r2SCAN+rVV10 for the defects, against the other code's G0W0 band edges run on titanium tin oxide TiSn7O16 [Pmmm] finished: p-type doping limit above G0W0's valence-band top = 1.20 eV, n-type doping limit below G0W0's conduction-band bottom = -1.24 eV
DFT (r2SCAN) run on Sr-Ag-Ga compound SrAg2Ga [Pnma], (110) slab finished: work function = 3.06 eV
RPBE run on MoSi2-type Hf2Cu (001) surface [I4/mmm] finished: adsorption energy of O by RPBE = -2.389 eV, adsorption energy of OOH by RPBE = 3.45 eV, adsorption energy of O less that of OOH by RPBE = -5.84 eV
DFT (r2SCAN) run on D03 Fe3Co [Fm-3m], Be interstitial finished: binding energy of one added Be atom = -3.07 eV, volume that one added Be atom takes up = 11.9 Å³, change of the cell's net moment with one Be atom added = -0.29 μB
DFT (r2SCAN) run on tantalum molybdenum boride TaMoB [P4/mbm] finished: magnetic moment = 0.00 μB per atom
DFT-PBEsol run on Mg-Hf-Fe compound MgHf3Fe8 [R3m] finished: largest atomic moment = 1.72 μB, magnetisation = 0.84 T, size of the spin polarisation at Fermi level = 24 %, lead of parallel spins over the best other order = 41 meV per magnetic atom
r2SCAN+rVV10 run on Ge4TeSe3 [Pmn21], (210) surface finished: surface energy = 0.33 J/m²
band alignment in G0W0 (on r2SCAN's bands) run on bismuth gallium oxide BiGaO3 [Pcca], (001) slab, against: water finished: ionisation energy by G0W0 = 7.57 eV, electron affinity by G0W0 = 4.10 eV, margin for making hydrogen at pH 7 by G0W0 = -0.07 eV, margin for making oxygen at pH 7 by G0W0 = 2.32 eV, limiting margin for splitting neutral water by G0W0 = -0.07 eV
DFT (r2SCAN) run on Ru-Ir compound RuIr5 [Cmmm], (151) slab finished: surface energy = 2.94 J/m²
DFT (r2SCAN) run on Y-Pd-Au compound Y2Pd5Au5 [C2/m] finished: shear modulus = 40 GPa, Young's modulus = 110 GPa
DFT (r2SCAN) run on potassium bismuth tungsten oxide KBiW2O8 [C2/c], (110) slab finished: surface energy = 0.52 J/m²
r2SCANh run on scandium selenide Sc2Se3 [Fddd] finished: computed band gap = 1.52 eV; vs experiment: band gap 2.13 eV
HSE06+TS (on r2SCAN+rVV10's structures) run on BiSnO2Cl [I4mm], scheme: MBD-FI, parts: layers finished: exfoliation energy in HSE06+TS = 24.2 meV/Å²
r2SCAN+rVV10 run on rubidium magnesium chloride Rb4MgCl6 [R-3c], (10-10) slab finished: surface energy = 0.35 J/m²
r2SCAN+rVV10 run on GeAsTe3 [P2_1/m] finished: shear modulus = 16 GPa, Young's modulus = 41 GPa
DFT (r2SCAN) run on Ba3In2O5F2 [I4/mmm] finished: formation energy = -2.79 eV per atom
DFT (r2SCAN) run on Nb-Ga compound Nb3Ga2 [P4/mbm], (211) slab (remark: on (211), next to Nb) finished: barrier to splitting adsorbed CH4 in r2SCAN = 0.62 eV, barrier to splitting gaseous CH4 in r2SCAN = 0.335 eV, transition-state energy for splitting CH4 in r2SCAN = 0.34 eV
DFT (r2SCAN) run on Sr5Ge2N6 [P2_12_12_1] finished: shear modulus = 38 GPa, Young's modulus = 97 GPa
DFT (r2SCAN) run on strontium titanium nitride SrTi3N [P4/mmm] finished: density = 4.62 g/cm³, energy above competing phases = 829 meV/atom, cohesive energy = 4.17 eV/atom, states at Fermi level = 1.02 per eV per atom
HSE06+D3 run on Sr(AsF6)2 [P-4m2] finished: magnetic moment = 0.00 μB per atom
r2SCAN, against HSE06's band edges run on Ag3Ge5P6 [I-43m], Al interstitial finished: defect's deepest level, from the nearer band edge = 0.33 eV
r2SCAN+rVV10 run on magnesium zinc titanium telluride Mg24Zn7TiTe32 [P-43m] (remark: the magnetic order is undecided) finished: magnetic moment = 0.03 μB per atom
DFT (r2SCAN) run on hafnium zirconium carbide Hf4ZrC4 [Cm] finished: computed band gap = 0.00 eV
DFT (r2SCAN) run on ordered ZnSe0.8S0.2 [I-4m2] finished: computed band gap = 1.97 eV; vs experiment: ZnSe0.8S0.2 (P63mc): band gap 2.84 eV (nanostructure, UV-vis absorption edge)
DFT (r2SCAN) run on Nb2ReB2 [P4/mbm], (201) surface finished: work function = 4.56 eV
a hydrogen-like model (on r2SCAN+rVV10's band mass) run on ordered InAs0.75P0.25 [P-43m], Cu interstitial (remark: a hydrogen-like estimate) finished: defect's donor level, below the conduction-band bottom = 0.00 eV, defect's deepest level, from the nearer band edge = 0.00 eV
r2SCAN+rVV10 run on RbK2TbV2O8 [P-3m1] (remark: 4f levels left out) finished: computed band gap = 3.79 eV
r2SCAN+rVV10 run on ordered CdTe0.25Se0.75 [I-42m] finished: volume = 29.9 Å³ per atom
hybrid DFT (HSE06) run on BaZnP2O7 [P-1] finished: computed least direct gap = 6.51 eV
r2SCAN+rVV10 run on AgS2O6F2 [P2_1/c] (remark: the magnetic order is undecided) finished: largest atomic moment = 0.51 μB, magnetisation = 0.07 T, lead of parallel spins over the best other order = 1 meV per magnetic atom
DFT (r2SCAN) run on hafnium cobalt silicide HfCo2Si2 [I4/mmm] finished: volume = 13.0 Å³ per atom
DFT (r2SCAN) run on Ba4Sn3O10 [Cmce] finished: electronic permittivity by r2SCAN = 3.77